Calculated properties

- Zr₂GaN in #166: DFT (PBEsol) calculated energy gap 0.00 eV
- Mg3Hf2 in R-3m, (11-20) surface, 9.5 Å film: DFT (PBEsol) calculated energy gap 0.00 eV
- YNi₂Ga, (112̄0) surface slab, about 12 Å thick, orientation given in the ordered crystal's axes, with tin in place of the outermost gallium: HSE06 hybrid DFT calculated energy gap 0.00 eV
- Ti₆N₅ in #12: DFT (PBEsol) calculated energy gap 0.00 eV
- (100) WP₂ surface in #36, 7.9 Å thick film: HSE06 hybrid DFT calculated energy gap 0.00 eV; vs expt.: bulk WP2 (Cmc21): band gap 0 eV (a metal, no gap)
- ordered Hf₀.₅Ti₁.₅CN in #12: r2SCAN meta-GGA calculated energy gap 0.00 eV
- SiP in R3m: HSE06+D3 calculated energy gap 1.07 eV; vs expt.: SiP (Cmc21): band gap 1.71 eV
- Ta3Mo in I4/mmm, (100) surface, 4.6 Å film: HSE06 hybrid DFT calculated energy gap 0.00 eV
- (010) CdSiN₂ surface in #33, 10.0 Å thick film: r2SCAN meta-GGA calculated energy gap 1.79 eV
- (101) Sc₅Ru₄Rh surface in #123, 9.3 Å thick film: HISS calculated energy gap 0.00 eV
- (110) LiTlSe₂ surface in #122, 10.5 Å thick film: sX-LDA calculated energy gap 1.73 eV
- Sc2Se3 in P-3m1, sheet, 1 layer: DFT-LDA calculated energy gap 1.41 eV; vs expt.: bulk Sc2Se3 (Fddd): band gap 2.13 eV
- (100) ordered Zr₀.₅Ti₀.₅O₂ surface in #113, 7.1 Å thick film: HSE06 hybrid DFT calculated energy gap 4.29 eV; vs expt.: bulk Zr0.5Ti0.5O2 (alloy, Pbcn): band gap 3.65 eV (diffuse reflectance at room temperature)
- (112̄0) ordered GeS₀.₄Se₀.₄Te₀.₂ surface in #160, 5.9 Å thick film: HSE12+SOC calculated energy gap 1.41 eV
- ordered Mg₀.₅Zn₀.₅FePd₆ in #139: PBEsol+DMFT calculated energy gap 0.00 eV
- RbScO₂, (110) surface slab, about 10 Å thick, orientation given in the ordered crystal's axes, with potassium in place of the outermost rubidium: HSE06 hybrid DFT calculated energy gap 4.04 eV
- Ta₂V₂GaGe in #12: r2SCAN meta-GGA calculated energy gap 0.00 eV
- (100) ordered Mg₀.₅Zn₀.₅Se surface in #31, 6.1 Å thick film: vdW-DF-cx calculated energy gap 2.45 eV
- Mg2HfO4 in C2/m, (100) surface, 5.3 Å film: HISS+SOC calculated energy gap 6.31 eV
- (112̄0) CaAgF₃ surface in #161, 8.9 Å thick film: r2SCAN meta-GGA calculated energy gap 2.83 eV
- ZrFeNiSi₂ in #119: HSE06 hybrid DFT calculated energy gap 0.00 eV
- In₂Ga₂B₄AsP₇ in #1: r2SCAN meta-GGA calculated energy gap 0.60 eV
- Ba2CdAsBi in Cmc21, (100) surface, 9.4 Å film: DFT (PBEsol) calculated energy gap 0.32 eV
- ordered Sb₂SSe₀.₅Te₁.₅ in #8: sX-LDA calculated energy gap 0.61 eV